First-principles data

DFT (r2SCAN) gives 312 MAX phase Zr₃C₂Sn an a-axis lattice constant of 3.372 angstrom and a lattice constant c of 20.01 angstrom. Experimentally, it has a = 3.358, c = 19.876 Å (polycrystal).